DFT results

Crystal	Symmetry	Case	measured	Functional	Remark	Result
Hf2GeN	No. 194	-	-	r²SCAN	-	lattice constant a 3.244 Å; lattice constant c 13.32 Å; density 12.14 g/cm³; mean distance to the nearest neighbour 2.389 Å; shortest distance from Hf to its first shell of neighbours 2.252 Å; longest distance from Hf to its first shell of neighbours 2.252 Å
MgHg2Zn5S8	No. 156	-	-	r²SCAN	-	lattice constant a 3.910 Å; lattice constant c 25.90 Å; density 4.885 g/cm³; mean distance to the nearest neighbour 2.364 Å
FeRh2In	No. 166	-	-	r²SCAN	not the ground state	lattice constant a 4.384 Å; lattice constant c 10.77 Å; density 10.46 g/cm³; mean distance to the nearest neighbour 2.682 Å; shortest distance from In to its first shell of neighbours 2.682 Å; longest distance from In to its first shell of neighbours 2.689 Å
BaCaIrAgN	No. 74	(001) plane strained biaxially by +1%	-	r²SCAN	-	lattice constant a 7.610 Å; lattice constant b 7.693 Å; lattice constant c 7.732 Å; density 7.212 g/cm³; mean distance to the nearest neighbour 2.520 Å; shortest distance from Ag to its first shell of neighbours 3.325 Å
scheelite-type LuVO4	I41/a	-	LuVO4 (zircon type, I41/amd): density 6.23 g/cm³	HSE	-	lattice constant a 4.970 Å; lattice constant c 11.05 Å; density 7.054 g/cm³; mean distance to the nearest neighbour 1.810 Å; mean distance from Lu to its 8 nearest neighbours 2.333 Å
GaAlN2	P4/nmm	-	-	r²SCAN	-	lattice constant a 2.921 Å; lattice constant c 8.288 Å; density 5.858 g/cm³; mean distance to the nearest neighbour 2.026 Å; shortest distance from Al to its first shell of neighbours 1.994 Å; longest distance from Al to its first shell of neighbours 2.065 Å
AgTeF6	No. 225	(111) plane strained biaxially by +2.4%	-	r²SCAN	-	lattice constant a 8.624 Å; density 3.630 g/cm³; mean distance to the nearest neighbour 2.030 Å; shortest distance from F to its first shell of neighbours 1.987 Å; longest distance from F to its first shell of neighbours 1.987 Å; strain normal to the (111) plane -4.217 %
FeB-type titanium monosilicide	No. 62	-	a = 6.55, b = 3.64, c = 4.99 Å (published cell of synthetic TiSi, on the paper's own axes), density 4.24 g/cm³ (yeite, FeB type, single crystal, calculated from EBSD cell and empirical formula)	r²SCAN	-	lattice constant a 6.509 Å; lattice constant b 3.634 Å; lattice constant c 4.992 Å; density 4.273 g/cm³; mean distance to the nearest neighbour 2.477 Å
B8 barium monoxide	-	-	BaO (rock salt, Fm-3m): density 5.992 g/cm³ (298 K, X-ray density)	r²SCAN	-	lattice constant a 3.787 Å; lattice constant c 6.617 Å; density 6.197 g/cm³; mean distance to the nearest neighbour 2.742 Å; shortest distance from Ba to its first shell of neighbours 2.742 Å; longest distance from Ba to its first shell of neighbours 2.742 Å
In2NP	No. 160	-	-	r²SCAN	-	lattice constant a 3.839 Å; lattice constant c 19.17 Å; density 5.593 g/cm³; mean distance to the nearest neighbour 2.274 Å
Mg3BN3 (magnesium boron nitride)	No. 123	-1% axial strain in the [001] direction	Mg3BN3 (tetragonal, high-pressure phase): density 2.75 g/cm³	r²SCAN	-	lattice constant a 3.082 Å; lattice constant c 7.768 Å; density 2.829 g/cm³; mean distance to the nearest neighbour 1.742 Å; shortest distance from B to its first shell of neighbours 1.339 Å; longest distance from B to its first shell of neighbours 1.339 Å
Mg4SSe3	Pm-3m	at 12 GPa	-	r²SCAN	-	lattice constant a 5.169 Å; density 4.403 g/cm³; mean distance to the nearest neighbour 2.585 Å; shortest distance from S to its first shell of neighbours 2.585 Å; longest distance from S to its first shell of neighbours 2.585 Å; change in volume -12.30 %
W2RuNi	No. 25	+1% axial strain in the [001] direction	-	r²SCAN	-	lattice constant a 2.743 Å; lattice constant b 4.325 Å; lattice constant c 4.727 Å; density 15.62 g/cm³; mean distance to the nearest neighbour 2.655 Å; shortest distance from W to its first shell of neighbours 2.642 Å
pyrite-type platinum pernitride	-	-	a = 4.804 Å (synchrotron X-ray diffraction)	HSE	-	lattice constant a 4.783 Å; density 13.54 g/cm³; mean distance to the nearest neighbour 1.632 Å; mean distance from N to its nearest neighbour 1.414 Å
In5AlAs6	No. 156	-	-	r²SCAN	-	lattice constant a 4.257 Å; lattice constant c 21.03 Å; density 5.286 g/cm³; mean distance to the nearest neighbour 2.593 Å
Zn3WN4	I-42m	-	-	HSE	-	lattice constant a 4.631 Å; lattice constant c 9.141 Å; density 7.387 g/cm³; mean distance to the nearest neighbour 1.931 Å
NbWIr2	No. 47	-	-	r²SCAN	-	lattice constant a 2.802 Å; lattice constant b 3.901 Å; lattice constant c 5.613 Å; density 17.89 g/cm³; mean distance to the nearest neighbour 2.758 Å
TiPt6Pd	No. 123	-	-	r²SCAN	-	lattice constant a 5.557 Å; lattice constant c 3.909 Å; density 18.23 g/cm³; mean distance to the nearest neighbour 2.748 Å; shortest distance from Pt to its first shell of neighbours 2.730 Å; longest distance from Pt to its first shell of neighbours 2.827 Å
BiTeF	No. 156	+1.6% axial strain in the [11-20] direction	-	HSE06+D3	-	lattice constant a 4.171 Å; lattice constant c 5.049 Å; density 7.688 g/cm³; mean distance to the nearest neighbour 2.674 Å; shortest distance from F to its first shell of neighbours 2.518 Å; longest distance from F to its first shell of neighbours 2.546 Å
Sn7Ge4Si	No. 156	(0001) plane strained biaxially by +2.4%	-	r²SCAN	-	lattice constant a 4.478 Å; lattice constant c 21.27 Å; density 5.168 g/cm³; mean distance to the nearest neighbour 2.674 Å; shortest distance from Sn to its first shell of neighbours 2.616 Å; longest distance from Sn to its first shell of neighbours 2.822 Å
Ti4NbC4	No. 87	-	-	r²SCAN	-	lattice constant a 6.932 Å; lattice constant c 4.302 Å; density 5.340 g/cm³; mean distance to the nearest neighbour 2.077 Å
KScS2	No. 166	-	a = 3.811 Å (single crystal, single-crystal X-ray diffraction)	r²SCAN	-	lattice constant a 3.827 Å; lattice constant c 21.77 Å; density 2.674 g/cm³; mean distance to the nearest neighbour 2.746 Å
YSc5WO12	No. 1	-	-	r²SCAN	-	lattice constant a 6.060 Å; lattice constant b 6.154 Å; lattice constant c 6.220 Å; density 5.148 g/cm³; mean distance to the nearest neighbour 2.005 Å; shortest distance from O to its first shell of neighbours 1.902 Å
In3Ga2As4Sb	No. 160	(0001) plane strained biaxially by -1%	-	r²SCAN	-	lattice constant a 4.217 Å; lattice constant c 52.74 Å; density 5.551 g/cm³; mean distance to the nearest neighbour 2.549 Å; shortest distance from As to its first shell of neighbours 2.452 Å; longest distance from As to its first shell of neighbours 2.648 Å
TaWMo2N4	No. 164	-	-	r²SCAN	-	lattice constant a 2.854 Å; lattice constant c 11.56 Å; density 12.48 g/cm³; mean distance to the nearest neighbour 2.172 Å; shortest distance from Ta to its first shell of neighbours 2.246 Å; longest distance from Ta to its first shell of neighbours 2.246 Å
Ca2RuIrGaSi	No. 25	-	-	r²SCAN	-	lattice constant a 4.268 Å; lattice constant b 4.272 Å; lattice constant c 6.793 Å; density 6.319 g/cm³; mean distance to the nearest neighbour 2.621 Å; shortest distance from Ca to its first shell of neighbours 2.986 Å
Sr2MnO3	No. 71	-	-	r²SCAN	-	lattice constant a 3.579 Å; lattice constant b 3.892 Å; lattice constant c 12.68 Å; density 5.231 g/cm³; mean distance to the nearest neighbour 2.139 Å
ordered Ge0.5Si0.5O2	No. 65	16 GPa	-	r²SCAN	-	lattice constant a 5.932 Å; lattice constant b 5.987 Å; lattice constant c 2.746 Å; density 5.610 g/cm³; mean distance to the nearest neighbour 1.772 Å; shortest distance from Ge to its first shell of neighbours 1.834 Å
GaCuO2	No. 12	-	GaCuO2 (R-3m): density 6.034 g/cm³ (X-ray)	HSE	-	lattice constant a 5.171 Å; lattice constant b 2.985 Å; lattice constant c 5.979 Å; density 6.211 g/cm³; mean distance to the nearest neighbour 1.893 Å; mean distance from Ga to its 6 nearest neighbours 1.994 Å
K2FeGeTe4	No. 121	-	-	r²SCAN	-	lattice constant a 8.593 Å; lattice constant c 7.121 Å; density 4.529 g/cm³; mean distance to the nearest neighbour 2.870 Å; mean distance from K to its 10 nearest neighbours 3.659 Å
SnCl2 (tin(II) chloride)	No. 12	(100) plane strained biaxially by +2.4%	unstrained SnCl2 (phase not stated): density 3.95 g/cm³ (orthorhombic)	r²SCAN+rVV10	-	lattice constant a 11.76 Å; lattice constant b 4.267 Å; lattice constant c 9.748 Å; density 3.862 g/cm³; mean distance to the nearest neighbour 2.739 Å; shortest distance from Cl to its first shell of neighbours 2.624 Å
In4PNSb2	No. 38	-	-	r²SCAN	-	lattice constant a 4.180 Å; lattice constant b 8.479 Å; lattice constant c 12.21 Å; density 5.739 g/cm³; mean distance to the nearest neighbour 2.452 Å